{"formula": "Al2CoRu", "sg": "No. 123", "xc": "MACE-MPA-0 (machine-learned potential)", "compression modulus [GPa]": 185}
{"formula": "O2SnZn", "sg": "No. 36", "xc": "GW (G₀W₀@PBE)", "theoretical direct band gap [eV]": 1.953}
{"formula": "Ag5Ir5NaY", "sg": "No. 35", "case": "under 3 GPa pressure", "xc": "PBE+rVV10L", "density of states N(E) averaged over approximately EF ± 0.4 eV [states/eV per atom]": 0.626}
{"formula": "HfN4Zr3", "sg": "No. 166", "xc": "PET-OMat-S (machine-learned potential)", "compression modulus [GPa]": 240}
{"formula": "Cr6O12W", "sg": "No. 148", "xc": "PBE+U", "ΔHf [eV/atom]": -1.9}
{"formula": "BiNbO4", "sg": "P-4m2", "xc": "HSE06@PBE", "theoretical direct band gap [eV]": 2.400, "expt.": "BiNbO4 (P-1): band gap = 3.36 eV (powder, diffuse reflectance)"}
{"formula": "orthorhombic GeNi", "case": "[001] axis strained uniaxially by -1%", "xc": "LDA", "longest Ge–neighbour distance in the first coordination sphere [Å]": 2.453, "mean transverse strain ε_trans [%]": 0.323}
{"formula": "AlF6LiNa2", "sg": "No. 225", "xc": "GGA-PBEsol", "average volume per atom [A^3/atom]": 11, "expt.": "AlF6LiNa2 (P21/c): volume = 10.65 Å³/atom (diffraction)"}